Computed values

Q: What does DD-r2SCANH give for a neutral Mg vacancy (6-fold site) in Mg2Ge3O8 (P63mc) (26-atom cell)?
A: The calculated widest gap near the Fermi level is 3.232 eV, the calculated gap between filled and empty levels is 0.696 eV, the net spin moment of the cell is 2 μB and the largest spin moment on one atom is 0.403 μB.

Task: estimate the hybrid DFT (HSE06) result for Sc$_{3}$GaAl$_{2}$N$_{6}$ (P$\bar{3}$m1, #164).
Answer: calculated widest gap near the Fermi level 2.115 eV and calculated gap between filled and empty levels 2.115 eV

In experiments on undoped MgSe (zinc blende, F-43m), the band gap is 4.05 eV (300 K).
Task: estimate the DSH result for magnesium-site calcium in B4 MgSe (substituted fraction x = 1/18).
Answer: calculated widest gap near the Fermi level 4.616 eV and calculated gap between filled and empty levels 4.616 eV

Task: estimate the B3LYP result for neutral antisite tellurium on the sulfur sublattice (site 2 of 2) in Cd$_{6}$S$_{2}$SeTe$_{3}$ (P3m1, #156) (36-atom supercell).
Answer: calculated widest gap near the Fermi level 1.310 eV and calculated gap between filled and empty levels 1.310 eV

Task: estimate the r2SCAN0 result for K$_{3}$V$_{5}$O$_{14}$ (P31m, #157).
Answer: calculated widest gap near the Fermi level 4.493 eV and calculated gap between filled and empty levels 4.493 eV

When undoped CuSiO3 (dehydrated dioptase, R-3) is measured, the band gap is 3.52 eV (powder, 300 K, UV-VIS reflectance).
Q: What does r2SCAN0 give for oxygen-site carbon (2-fold site) in CuSiO$_{3}$ (Pmma, #51) (substituted fraction x = 1/24) (remark: not the ground state; doubtful: a hybrid seldom loses a moment, so this one has probably kept a false state from its start)?
A: The calculated widest gap near the Fermi level is 1.958 eV, the calculated gap between filled and empty levels is 1.958 eV, the net spin moment of the cell is 0.000 μB and the largest spin moment on one atom is 0.816 μB.

Q: What does hybrid DFT (HSE06) give for a freestanding sheet of NiBi$_{2}$F$_{8}$?
A: The calculated widest gap near the Fermi level is 5.234 eV, the calculated gap between filled and empty levels is 5.234 eV and the largest spin moment on one atom is 1.797 μB.

In the lab, GeO2 (rutile, P42/mnm) shows an optical gap of 5.35 eV (direct-allowed transition).
Task: estimate the optB88-vdW result for alpha-cristobalite GeO$_{2}$ (P4$_{1}$2$_{1}$2, #92).
Answer: calculated widest gap near the Fermi level 3.363 eV and calculated gap between filled and empty levels 3.363 eV

Q: What does r2SCANh give for nitrogen-site phosphorus (6-fold site) in Sr$_{2}$BN$_{2}$F (Pnma, #62) (substituted fraction x = 1/16)?
A: The calculated widest gap near the Fermi level is 3.510 eV and the calculated gap between filled and empty levels is 3.510 eV.

Q: What does hybrid DFT (HSE06) give for cadmium-site silver in CdGaSbSe (R3m, #160) (14.3% Ag doping)?
A: The calculated widest gap near the Fermi level is 0.829 eV and the calculated gap between filled and empty levels is 0.000 eV.

Q: What does r2SCAN0 give for In4Ga3AlN8 (Cmm2)?
A: The calculated widest gap near the Fermi level is 2.734 eV and the calculated gap between filled and empty levels is 2.734 eV.

Q: What does SCAN+rVV10 give for neutral antisite yttrium on the indium sublattice (site 3 of 3) in Y$_{2}$Sc$_{3}$In$_{3}$N$_{8}$ (P$\bar{4}$m2, #115) (32-atom supercell)?
A: The calculated widest gap near the Fermi level is 1.258 eV and the calculated gap between filled and empty levels is 1.258 eV.

Task: estimate the evGW0@r2SCAN result for gallium-site thallium in In$_{2}$GaAl$_{3}$As$_{6}$ (P1, #1) (substituted fraction x = 1/4).
Answer: calculated widest gap near the Fermi level 1.422 eV and calculated gap between filled and empty levels 1.422 eV

Q: What does hybrid DFT (HSE06) give for iron-site rhenium in Be$_{4}$FeSi (F$\bar{4}$3m, #216) (substituted fraction x = 1/8)?
A: The calculated widest gap near the Fermi level is 1.094 eV and the calculated gap between filled and empty levels is 0.000 eV.

In experiments on undoped As2Te3 (C2/m), the band gap is 1.0 eV (298 K).
Q: What does HSE06+D3(BJ) give for tellurium-site calcium (6-fold site) in beta-As$_{2}$Te$_{3}$ (substituted fraction x = 1/21)?
A: The calculated widest gap near the Fermi level is 0.804 eV and the calculated gap between filled and empty levels is 0.804 eV.

Q: What does GFN1-xTB (tight binding) give for WMoS3Se (P-1) (remark: doubtful: it relaxed to a cell whose proportions differ from the given one's by over 8%)?
A: The calculated widest gap near the Fermi level is 1.377 eV and the calculated gap between filled and empty levels is 1.377 eV.

Task: estimate the B3LYP result for a neutral selenium vacancy (next to 2 Cd and 2 Zn) in MgCdZn$_{2}$Se$_{4}$ (Pmm2, #25) (32-atom supercell).
Answer: calculated widest gap near the Fermi level 2.352 eV and calculated gap between filled and empty levels 2.352 eV

Task: estimate the HISS result for scandium-site strontium in La$_{2}$ScAlO$_{6}$ (P2$_{1}$/c, #14) (substituted fraction x = 1/4).
Answer: calculated widest gap near the Fermi level 6.190 eV, calculated gap between filled and empty levels 0.199 eV, net spin moment of the cell 1 μB and largest spin moment on one atom 0.314 μB

Q: What does WC give for silicon-site germanium in ZnIn$_{2}$SiO$_{6}$ (R$\bar{3}$, #148) (substituted fraction x = 1/4)?
A: The calculated widest gap near the Fermi level is 1.539 eV and the calculated gap between filled and empty levels is 1.539 eV.

Q: What does hybrid DFT (HSE06) give for a neutral selenium vacancy in Cs$_{2}$SeS$_{2}$ (Cmc2$_{1}$, #36) (40-atom supercell)?
A: The calculated widest gap near the Fermi level is 1.932 eV and the calculated gap between filled and empty levels is 1.932 eV.

Q: What does hybrid DFT (HSE06) give for neutral antisite lutetium on the lead sublattice in LuPb$_{2}$SbO$_{6}$ (C2/m, #12) (30-atom supercell)?
A: The calculated widest gap near the Fermi level is 2.915 eV and the calculated gap between filled and empty levels is 0.000 eV.

As measured, Ga0.2In0.8As (alloy, F-43m) has a band gap of 0.51 eV (film, 300 K, direct; epitaxial single crystal on (100) GaAs, n = 1e17-1e18 cm-3, electroreflectance).
Task: estimate the hybrid DFT (HSE06) result for In$_{4}$GaAs$_{5}$ (Cm, #8).
Answer: calculated widest gap near the Fermi level 0.469 eV and calculated gap between filled and empty levels 0.469 eV

Task: estimate the r2SCAN+rVV10 result for germanium-site carbon (site 6 of 8) in Ge$_{4}$Si$_{3}$ (Cm, #8) (substituted fraction x = 1/24) (remark: doubtful: the cell isn't fully relaxed).
Answer: calculated widest gap near the Fermi level 0.676 eV and calculated gap between filled and empty levels 0.676 eV

Q: What does hybrid DFT (HSE06) give for antimony-site arsenic in K$_{3}$Ag$_{3}$Sb$_{2}$ (R$\bar{3}$m, #166) (substituted fraction x = 1/8)?
A: The calculated widest gap near the Fermi level is 1.793 eV and the calculated gap between filled and empty levels is 1.793 eV.